Calculated properties

With HSE06, we obtain for In3AlP3Sb (Pmm2) a calculated band gap of 1.31 eV.

With HSE06@PBE, we obtain for tetragonal AlBa2NbO6 (#123) a calculated band gap of 2.37 eV.

With PBEsol, we obtain for cubic germanium(II) telluride (#225) a calculated band gap of 0.19 eV. Experiment gives GeTe (amorphous) an optical gap of 0.7 eV (298 K, Tauc extrapolation, optical absorption).

With PBEsol, we obtain for orthorhombic W5MoN6 (#44) (+3% equibiaxial strain in (001)) a calculated band gap of 0.00 eV.

With PBEsol, we obtain for monoclinic AlBN2 (#8) (uniaxial [010] strain of +4.5%, laterally clamped) a calculated band gap of 2.43 eV.

With HSE06, we obtain for rhombohedral NaAg3O2 (#166) (at 7.5 GPa) a calculated band gap of 2.57 eV.

Calculations on HfZrS3Se (P3m1) with HSE06@PBE yield a calculated band gap of 1.25 eV.

With r2SCAN, we obtain for Ge2ZrNbO6 (Pmm2) a calculated band gap of 0.00 eV.

Calculations on trigonal RuNb4VN6 (#156) with PBE yield a calculated band gap of 0.00 eV.

Calculations on a 2D sheet of Zn2NCl with PBE yield a calculated band gap of 0.48 eV.

Calculations on orthorhombic GeSi2O6 (#21) with HSE06@PBE yield a calculated band gap of 6.41 eV.

With GFN1-xTB (tight binding), we obtain for trigonal zirconium disulphide (#164) (at 3 GPa) (remark: doubtful: it relaxed to a cell whose proportions differ from the given one's by over 8%) a calculated band gap of 0.24 eV. When ZrS2 (1T octahedral layered, P-3m1) at ambient pressure is measured, the band gap is 1.68 eV.

Calculations on SbB2As3 (P-3m1) with HSE06 yield a calculated band gap of 0.00 eV.

Calculations on trigonal Li2SnN2 (#164) (uniaxially strained by +1% along [0001]) with HSE06@PBE yield a calculated band gap of 3.06 eV.

Calculations on trigonal Sc2InGaN4 (#156) (ordered P3m1 structure with 40% unlike-atom pairs) with PBE0 yield a calculated band gap of 3.02 eV.

With PBEsol, we obtain for orthorhombic RhPtO4 (#65) (uniaxially strained by +1.5% along [010]) a calculated band gap of 0.00 eV.

With PW91, we obtain for a 2D sheet of Bi2Sb4Te9 a calculated band gap of 0.71 eV.

With PBE, we obtain for monoclinic WMo2Ni2 (#12) (uniaxially strained by +1% along [100]) a calculated band gap of 0.00 eV.

With rev-vdW-DF2, we obtain for trigonal GeBiSb3Te7 (#156) (+3% equibiaxial strain in (0001)) (remark: doubtful: the gap is so narrow that the bands may be crossed or inverted) a calculated band gap of 0.09 eV.

Calculations on tetragonal aluminum orthoniobate (#115) (at 5 GPa) with HSE06@PBE yield a calculated band gap of 4.37 eV.

Calculations on thortveitite (Sc2Si2O7) (C2/m) with HSE06 yield a calculated band gap of 6.46 eV.

Calculations on wurtzite aluminium nitride (#186) (-1.5% equibiaxial strain in (11-20)) with PBEsol0 yield a calculated band gap of 6.18 eV. As measured, unstrained AlN (adamantine, P63mc) has a band gap of 6.2 eV (300 K).

With LDA, we obtain for a 2D sheet of ZrSSe (in-plane εxx = εyy = +3%) a calculated band gap of 0.88 eV.

Calculations on monoclinic Hf2ZrTiS8 (#10) (uniaxial [010] strain of +4.5%, laterally clamped) with HSE06 yield a calculated band gap of 1.24 eV.